First-principles data

compound, symmetry, theory, mean atomic volume [Å³ per atom], measured
tetragonal KAgO, P4/nmm, rVV10, 17.8, KAgO (I-4m2): volume = 22.34 Å³/atom (diffraction)